First-principles data

LDA run on AgLi2LaP2 (space group #164), uniaxial strain ∥ [0001]: +3% (remark: doubtful: the gap is so narrow that the bands may be crossed or inverted) finished: computed electronic band gap = 0.1 eV
HSE06 run on InGaZnO4 (space group #160) finished: computed electronic band gap = 3.0 eV; vs experiment: InGaZnO4 (R-3m): band gap 3.27 eV (powder, optical gap)
HSE06 run on NaLuTe2 (space group #166) finished: computed electronic band gap = 1.9 eV
HSE06+D3 run on TiP2S6 (space group R3) finished: computed electronic band gap = 2.2 eV
r2SCAN run on Ti4ZrN4 (space group #87) finished: computed electronic band gap = 0.0 eV
HSE06 run on BeHgCdTe3 (space group #44) finished: computed electronic band gap = 1.4 eV
HSE06 run on NaLiAl2O4 (space group #166), 2/2 superlattice finished: computed electronic band gap = 7.2 eV
PBEsol run on Ti2CN (space group #36) finished: computed electronic band gap = 0.0 eV
r²SCAN0 run on RbZnP (space group P4/nmm) finished: computed electronic band gap = 1.8 eV
r2SCAN run on Cd2Zn3S4Se (space group #119), in the Mg2Zn3S4Se lattice finished: computed electronic band gap = 1.9 eV
LDA run on Ba3MoO6 (space group #12) finished: computed electronic band gap = 1.9 eV
LDA run on alpha-Sr2CrO4 (space group I4/mmm) finished: computed electronic band gap = 0.0 eV; vs experiment: Sr2CrO4 (I4/mmm): band gap 0.3 eV (film, in-plane optical conductivity)